Simulation summary

rhombohedral Au2Pd2SnSb (R3m, no. 160), keeping the Au2In2SnSb lattice; DFT (LDA); electronic density of states near the Fermi level (within about 0.2 eV): 0.480 states/eV per atom
trigonal SrMgCo2Si2 (P-3m1, no. 164); HSEsol; electronic density of states near the Fermi level (within about 0.2 eV): 0.422 states/eV per atom; spin polarisation in the vicinity of the Fermi level: -17.84 %; largest local magnetic moment (spin contribution): 1.709 μB
orthorhombic Ti2LiAl3 (Cmmm, no. 65); DFT (LDA); electronic density of states near the Fermi level (within about 0.2 eV): 0.507 states/eV per atom
Mg2PtAg (P4/mmm); optB88-vdW; electronic density of states near the Fermi level (within about 0.2 eV): 0.362 states/eV per atom; average band velocity magnitude at EF: 7.807 10⁵ m/s
cubic ordered PtGe0.5Si0.5 (Fm-3m, no. 225), keeping the Ru2GeSi lattice; DFT-PBEsol; electronic density of states near the Fermi level (within about 0.2 eV): 0.303 states/eV per atom; average band velocity magnitude at EF: 10.11 10⁵ m/s
trigonal SrMn2Sb2 (P-3m1, no. 164), biaxially strained by -1% in the (0001) plane; AM05 (remark: not the ground state); electronic density of states near the Fermi level (within about 0.2 eV): 1.245 states/eV per atom; spin polarisation in the vicinity of the Fermi level: -54.20 %; largest local magnetic moment (spin contribution): 3.153 μB
cubic VCo2Al (Fm-3m, no. 225); DFT-PBEsol; electronic density of states near the Fermi level (within about 0.2 eV): 0.537 states/eV per atom; average band velocity magnitude at EF: 2.364 10⁵ m/s; spin polarisation in the vicinity of the Fermi level: 82.18 %; largest local magnetic moment (spin contribution): 0.896 μB [experiment: ordered moment 0.92 μB (for Co)]
monoclinic Ti3S5Se (Cm, no. 8); DFT (r2SCAN); electronic density of states near the Fermi level (within about 0.2 eV): 0.096 states/eV per atom
hexagonal Ti3Mo3Ge2Si (P-62m, no. 189), -2% [0001] uniaxial strain; hybrid DFT (HSE06); electronic density of states near the Fermi level (within about 0.2 eV): 0.486 states/eV per atom; E_strain: 4.827 meV/atom; uniaxial stress σ (positive in tension): -5.143 GPa
tetragonal NbTi2AlB (P4/mmm, no. 123), keeping the HfTi2AlB lattice; DFT (r2SCAN); electronic density of states near the Fermi level (within about 0.2 eV): 0.622 states/eV per atom
cubic Ba2RuZnO6 (Fm-3m, no. 225), under uniaxial strain of +2% in the [111] direction, other dimensions fixed; hybrid DFT (HSE06) (remark: not the ground state; doubtful: the run may have ended in a false, metastable or unconverged electronic or spin state); electronic density of states near the Fermi level (within about 0.2 eV): 0.315 states/eV per atom; E_strain: -1.972 meV/atom
orthorhombic Fe3PtCo2 (Cmmm, no. 65); optB88-vdW; electronic density of states near the Fermi level (within about 0.2 eV): 1.126 states/eV per atom; spin polarisation in the vicinity of the Fermi level: -44.03 %; largest local magnetic moment (spin contribution): 2.583 μB
trigonal Sc3N2 (P-3m1, no. 164); mBEEF; electronic density of states near the Fermi level (within about 0.2 eV): 0.352 states/eV per atom
tetragonal FeRh2In (P4/mmm, no. 123), -4.5% [100] uniaxial strain; DFT-PBEsol; electronic density of states near the Fermi level (within about 0.2 eV): 0.694 states/eV per atom; average band velocity magnitude at EF: 2.837 10⁵ m/s; spin polarisation in the vicinity of the Fermi level: -62.56 %; largest local magnetic moment (spin contribution): 3.212 μB; E_strain: 4.210 meV/atom; uniaxial stress σ (positive in tension): -3.422 GPa
D03 Mg3Y (Fm-3m, no. 225); DFT-PBEsol (remark: doubtful: the k-mesh, or the interpolation on it, may be too coarse); electronic density of states near the Fermi level (within about 0.2 eV): 0.468 states/eV per atom; average band velocity magnitude at EF: 6.318 10⁵ m/s
tetragonal Au4SnSb (P4mm, no. 99); vdW-DF; electronic density of states near the Fermi level (within about 0.2 eV): 0.379 states/eV per atom